DFT results

Task: estimate the DFT (PBEsol) result for Gd3RhZn2 in P4/mmm.
Answer: polycrystalline transverse sound velocity 1.826 km/s and elastic-constant Debye temperature T$_D$ 219.4 K

Q: What does PET-OMAD-S (machine-learned potential) give for BaCa5Si2O2 in Imm2?
A: The polycrystalline transverse sound velocity is 3.221 km/s and the elastic-constant Debye temperature T$_D$ is 380.2 K.

Task: estimate the DFT (PBEsol) result for Cu3 Ga2 O6 Y1 in No. 12 (remark: doubtful: it relaxed to a cell whose proportions differ from the given one's by over 8%).
Answer: polycrystalline transverse sound velocity 2.879 km/s and elastic-constant Debye temperature T$_D$ 418.9 K

Task: estimate the PET-MAD-S 1.6 (machine-learned potential) result for Cd2ZnSeTeS in Cc.
Answer: polycrystalline transverse sound velocity 1.844 km/s and elastic-constant Debye temperature T$_D$ 204.8 K

Task: estimate the DFT (PBEsol) result for Br2 Ca1 I4 Sb1 Tl1 in No. 5.
Answer: polycrystalline transverse sound velocity 0.996 km/s and elastic-constant Debye temperature T$_D$ 97.09 K

Task: estimate the SevenNet-l3i5 (machine-learned potential) result for Ta2Nb3Bi in Amm2 (remark: doubtful: it relaxed to a cell whose proportions differ from the given one's by over 8%).
Answer: polycrystalline transverse sound velocity 1.157 km/s and elastic-constant Debye temperature T$_D$ 146.4 K

Q: What does DFT (PBEsol) give for Hg2 Mg1 Se1 Te3 Zn1 in No. 8?
A: The polycrystalline transverse sound velocity is 1.534 km/s and the elastic-constant Debye temperature T$_D$ is 163.7 K.

Task: estimate the DFT (PBEsol) result for Co3 Rh1 Zn4 in No. 123.
Answer: polycrystalline transverse sound velocity 2.695 km/s and elastic-constant Debye temperature T$_D$ 394.5 K

Experiment gives GaN (P63mc) a transverse speed of sound of 4.444 km/s (single crystal, average of measured single-crystal elastic constants) and a Debye temperature of 600 K (298 K).
Task: estimate the DFT (PBEsol) result for rock-salt GaN in No. 225.
Answer: polycrystalline transverse sound velocity 4.559 km/s and elastic-constant Debye temperature T$_D$ 712.0 K

Task: estimate the DFT (PBEsol) result for Ag1 Cd1 K1 S2 in No. 13.
Answer: polycrystalline transverse sound velocity 1.444 km/s and elastic-constant Debye temperature T$_D$ 163.6 K

Q: What does HISS give for Cl6 K1 Rb2 Tl1 in No. 148?
A: The polycrystalline transverse sound velocity is 1.205 km/s and the elastic-constant Debye temperature T$_D$ is 126.1 K.

Q: What does DFT (PBEsol) give for AgInGa4Te3SSe4 in Cm?
A: The polycrystalline transverse sound velocity is 1.744 km/s and the elastic-constant Debye temperature T$_D$ is 194.1 K.